Calculated properties

crystal & space group & system & theory & remark & volume [Å³/atom] & observed \\
\hline
Ni2Cu3 & Immm & +2% biaxial strain in the (100) plane & HSE06 hybrid DFT & doubtful & 12.1 & - \\
Pd$_2$CuSn & P4/mmm & at p = 4 GPa & DFT (PBEsol) & - & 14.7 & - \\
Mg$_5$ZnS$_4$TeSe & Pm & - & DFT (PBEsol) & - & 24.0 & - \\
NiSi & C2/c & - & DFT (PBEsol) & - & 11.2 & NiSi (Pnma): volume = 12.09 Å³/atom (diffraction) \\
Ca$_3$MgO & Pm-3m & - & DFT-LDA & - & 22.6 & - \\
Pd$_4$AuCuSn$_4$ & Pm & - & r²SCAN+rVV10 & - & 18.7 & - \\
AgGaTe$_2$ & I4/mcm & - & r2SCAN meta-GGA & - & 26.7 & AgGaTe2 (I-42d): volume = 29.51 Å³/atom (diffraction) \\
NbCr$_3$Al$_2$C$_2$ & P3m1 & - & r2SCAN meta-GGA & - & 11.8 & - \\
Ba$_4$SiF$_4$ & C2/m & - & DFT (PBEsol) & - & 27.9 & - \\
Hf2Ti2C3 & C2/m & - & DFT (PBEsol) & - & 12.8 & - \\
Ag8Tl & I4/mmm & - & PET-MAD-S 1.6 (machine-learned potential) & - & 18.3 & - \\
CaScPb$_6$ & P4/mmm & - & PET-OMat-S (machine-learned potential) & - & 29.3 & - \\
GaAl$_3$P$_2$Sb$_2$ & Amm2 & ε_[001] = -3%, uniaxial & HSE06 hybrid DFT & - & 24.3 & - \\
CdNi$_4$Ga$_3$ & R-3m & - & DFT (PBEsol) & - & 12.6 & - \\
GeH$_3$Cl & Cmc2$_1$ & +1% (001) biaxial strain & DFT-LDA & - & 13.7 & - \\
Hf$_4$MnFe$_3$ & P4/mmm & at p = 8 GPa & DFT (PBEsol) & - & 14.3 & - \\